Simulation summary

Q: What does DFT-LDA give for Sn$_2$Si$_2$CGe$_3$ (Cmm2, orthorhombic)?
A: The V/N is 20.9 Å³/atom.

Task: estimate the SevenNet-0 (machine-learned potential) result for Fe$_7$Pt$_9$ (I4/mmm, tetragonal) (remark: not the ground state).
Answer: V/N 14.1 Å³/atom

Q: What does DFT (PBEsol) give for La4Bi3Te (P2/c) (-0.5% biaxial strain in the (100) plane)?
A: The V/N is 34.5 Å³/atom.

Task: estimate the HSE06 hybrid DFT result for Sr$_2$ZrPbO$_6$ (Pmna, orthorhombic).
Answer: V/N 14.2 Å³/atom

Q: What does r2SCAN meta-GGA give for Ir$_7$Pt (Fmm2, orthorhombic)?
A: The V/N is 14.5 Å³/atom.

Task: estimate the SevenNet-0 (machine-learned potential) result for α-molybdenum diboride (P6/mmm, hexagonal).
Answer: V/N 8.9 Å³/atom
Experiment gives MoB2 (P6/mmm) a volume of 8.14 Å³/atom (diffraction).

Task: estimate the DFT (PBEsol) result for SrScAuSe$_3$ (P2$_1$/m, monoclinic).
Answer: V/N 23.2 Å³/atom

Task: estimate the PET-OMat-S (machine-learned potential) result for MoRu3 (Pmm2) (+1% uniaxial strain along [010]).
Answer: V/N 14.3 Å³/atom

Q: What does r2SCAN meta-GGA give for Rh4Fe (R-3m) (remark: doubtful)?
A: The V/N is 13.5 Å³/atom.

Task: estimate the PET-OMAD-S+D3(BJ) (machine-learned potential) result for C$_2$H$_{12}$B$_2$N$_2$ (P2$_1$/c, monoclinic) (at 2 GPa).
Answer: V/N 6.2 Å³/atom
As measured, C2H12B2N2 (P21/c) at ambient pressure has a volume of 7.55 Å³/atom (100 K, diffraction).

Q: What does SevenNet-l3i5 (machine-learned potential) give for V2FeC2 (Cmc21)?
A: The V/N is 9.3 Å³/atom.

Task: estimate the PET-OMat-S (machine-learned potential) result for cubic double perovskite strontium zinc tungstate.
Answer: V/N 13.1 Å³/atom
When it is measured, the volume is 12.59 Å³/atom (diffraction).

Task: estimate the r2SCAN+D3(BJ) result for C$_{13}$H$_{12}$N$_2$O$_2$ (P-1, triclinic) (biaxial ε$_∥$ = +2.4%, (001) plane).
Answer: V/N 9.5 Å³/atom
Experiment gives unstrained C13H12N2O2 (P-1) a volume of 10.06 Å³/atom (298 K, diffraction).

Task: estimate the r2SCAN+rVV10 result for Hf$_2$TiPtSe$_8$ (P2/m, monoclinic) (at 2 GPa).
Answer: V/N 22.4 Å³/atom

Task: estimate the r2SCAN meta-GGA result for Ti2W7 (P-3m1) (+1.2% uniaxial strain along [1-100]).
Answer: V/N 15.9 Å³/atom

Q: What does r2SCAN+D3(BJ) give for GeS (germanium monosulfide) (Imma, orthorhombic) (at 6 GPa)?
A: The V/N is 22.2 Å³/atom.
Measurements on GeS (Pnma) at ambient pressure find a volume of 20.48 Å³/atom (diffraction).

Q: What does PET-OMat-S (machine-learned potential) give for SnTiSe$_4$ (P-42c, tetragonal)?
A: The V/N is 31.2 Å³/atom.

Q: What does r2SCAN meta-GGA give for SrS3 (Aea2) (-1.2% biaxial strain in the (001) plane)?
A: The V/N is 24.9 Å³/atom.

Q: What does PET-MAD-S 1.6 (machine-learned potential) give for WCr$_{10}$ (C2/m, monoclinic) (biaxial ε$_∥$ = -0.5%, (010) plane)?
A: The V/N is 11.9 Å³/atom.

Q: What does SevenNet-0 (machine-learned potential) give for Ti$_5$Co$_4$Pt (P4/mmm, tetragonal)?
A: The V/N is 13.7 Å³/atom.

Q: What does PET-MAD-S 1.6 (machine-learned potential) give for Rb3RhH6 (Fm-3m) (at 6 GPa)?
A: The V/N is 13.9 Å³/atom.

Task: estimate the HSE06 hybrid DFT result for Y$_6$ScInN$_8$ (P2/m, monoclinic).
Answer: V/N 13.8 Å³/atom

Task: estimate the DFT (PBEsol) result for Sr$_3$Mg$_2$P$_4$ (C2/m, monoclinic) (biaxial ε$_∥$ = -1%, (100) plane).
Answer: V/N 23.5 Å³/atom

Task: estimate the rVV10 result for C18H12N2Se2 (P-1) (at 6 GPa).
Answer: V/N 8.7 Å³/atom